Crystal, Space group, Theory, Result, lab value
KCdCl3, Pnma, r²SCAN+rVV10 shifted to the HSE06 gap, refractive index at long wavelengths 1.76; electronic permittivity 3.10; refractive index at 589 nm 1.79; birefringence at long wavelengths 0.019; birefringence at 589 nm 0.020; Abbe number 40, "refractive index = 1.7 (powder, at 589 nm, least principal value, grain immersion in white light)"
LiGdRhSb, "F-43m, #216", r²SCAN shifted to the HSE06 gap, refractive index at long wavelengths 4.15; electronic permittivity 17.2; refractive index at 589 nm 4.32; onset of direct absorption at 1 per μm 1.31 eV; computed onset above band gap 0.28 eV; onset of direct absorption at 10 per μm 1.35 eV, -
CsCrW2O8, "P-3m1, #164", r²SCAN+U shifted to the HSE06 gap, refractive index at long wavelengths 1.79; electronic permittivity 3.19; refractive index at 589 nm 1.82; birefringence at long wavelengths 0.006; birefringence at 589 nm 0.002; Abbe number 35, -
Na3In2(PO4)3, "C2/c, #15", r²SCAN shifted to the HSE06 gap, refractive index at long wavelengths 1.64; electronic permittivity 2.69; refractive index at 589 nm 1.65; birefringence at long wavelengths 0.019; birefringence at 589 nm 0.020; Abbe number 66, -